A substitutional Al impurity at the Tl site (AlTl) in rhombohedral Sr2TlSbO6 in R-3 (on 1 of 4 sublattice sites) was studied in HSE06, where its computed largest energy gap near the Fermi level equals 2.724 eV and its computed gap between the highest occupied and lowest unoccupied levels equals 2.724 eV. Within PBEsol, orthorhombic Fe2Ir in Cmcm (remark: not the ground state; doubtful) is found to have a lowest optical-branch frequency at the BZ center (negative for an imaginary mode) of 109.5 cm-1. Within HSE06, Mg3In in P63/mmc is found to have a DOS near EF (about ±0.4 eV) of 0.379 states/eV per atom. A substitutional La impurity at the Sr site (LaSr) in rhombohedral SrMgSe2 in R-3m (on 1 of 7 sublattice sites) was studied in DD-r2SCANH (remark: doubtful), where its net magnetic moment of the simulation cell (spin only) equals 0.250 μB and its maximum site-projected spin moment equals 0.067 μB. Within RS-DDH, cubic K2LiGaF6 in Fm-3m is found to have a computed largest energy gap near the Fermi level of 12.13 eV and a computed gap between the highest occupied and lowest unoccupied levels of 12.13 eV. 1T-vanadium diselenide was studied in PBEsol+DMFT, where its largest persistent d-electron local moment in the paramagnet equals 0.626 μB and its largest unscreened (instantaneous) d-shell local moment equals 1.930 μB. Within r²SCAN, a substitutional P impurity at the Te site (PTe) in orthorhombic ScTeSe in Cmcm (doped with 12.5% phosphorus) is found to have a DOS near EF (about ±0.4 eV) of 0.188 states/eV per atom. A slab model of the (11-20) surface of PtAu3 (~7 Å slab cut parallel to {110} of the cubic parent structure, with Pd occupying the outermost Au sites) was studied in r²SCAN, where its workfunction equals 4.68 eV. A substitutional Fe impurity at the Rh site (FeRh) in A15 Cr3Rh (on 1 of 8 sublattice sites) was studied in PBEsol (remark: doubtful: the cells may be in different spin or electronic states, so their differences needn't come from the stated change), where its ΔE_sub equals -0.22 eV. Within rMS-RPBEl, BaPt2Au3 in P6/mmm is found to have a DOS near EF (about ±0.4 eV) of 0.445 states/eV per atom. tetragonal MoGeSi in P4/mmm was studied in r²SCAN, where its volume equals 14.2 Å³/atom. Within vdW-DF-cx, orthorhombic Ca2PdO3 in Immm is found to have a volume of 13.1 Å³/atom. monoclinic Cs2Sr4BiSbO10 in C2/m was studied in GW (G₀W₀@r2SCAN), where its computed energy gap equals 3.53 eV. Within r²SCAN, a substitutional Au impurity at the Cu site (AuCu) (site 2 of 3) in tetragonal TiCu3Zn4 in P4/mmm (on 1 of 12 sublattice sites) is found to have an a of 3.962 Å, a lattice constant c of 6.827 Å, a ⟨dNN⟩ (dopant site, 12-fold coordination) of 2.772 Å and an atomic volume change ΔΩ/Ω0 of 1.346 %. Within HSE06, a substitutional In impurity at the Mg site (InMg) (14-fold site) in tetragonal Mg5PdAl in P4/mmm (on 1 of 20 sublattice sites) is found to have a ΔE_sub of 0.05 eV. Measurements on InS (Pnnm) find a = 4.451, b = 10.65, c = 3.946 Å (orthorhombic, single crystal, 275 K, single-crystal X-ray diffraction, on the paper's own axes). orthorhombic indium monosulfide was studied in PBEsol, where its a equals 4.366 Å, its b lattice parameter equals 10.70 Å and its lattice constant c equals 3.949 Å. The (0 0 1) surface plane of orthorhombic Mg5Pt6Al in Immm (slab thickness = 12.4 Å) was studied in r2SCAN+SOC (remark: doubtful: it includes the strain energy of another functional's geometry), where its surface energy per unit area equals 1.58 J/m^2. Within HSE06, monoclinic PtAuAg2 in C2/m is found to have a computed energy gap of 0.00 eV. Within PBEsol, a substitutional Si impurity at the Ga site (SiGa) (11-fold site) in tetragonal TiIrGa5 in P4/mmm (doped with 20% silicon) is found to have a DOS near EF (about ±0.4 eV) of 0.468 states/eV per atom. Within r²SCAN, the (110) surface of HfTiGe4 in C2/m (11.8 Å film) (remark: doubtful: it includes the strain energy of another functional's geometry) is found to have a surface energy per unit area of 1.18 J/m^2. Within PBEsol+DMFT, YCo2Si2 in I4/mmm is found to have a largest persistent d-electron local moment in the paramagnet of 0.138 μB, a largest unscreened (instantaneous) d-shell local moment of 1.375 μB and a QP mass enhancement of 1.249. Within r²SCAN, a substitutional Cd impurity at the In site (Cd_In) (site 1 of 2) in monoclinic indium vanadate in C2/m (on 1 of 4 sublattice sites) is found to have a net magnetic moment of the simulation cell (spin only) of 1 μB and a maximum site-projected spin moment of 0.365 μB. Within r²SCAN, Cu2MnSiS4 in I-42m is found to have a computed energy gap of 1.22 eV. A substitutional Cl impurity at the S site (ClS) (site 6 of 7) in monoclinic TiMo3S7Se in Pm (on 1 of 28 sublattice sites) was studied in r2SCAN+D3(BJ), where its DOS near EF (about ±0.4 eV) equals 0.275 states/eV per atom.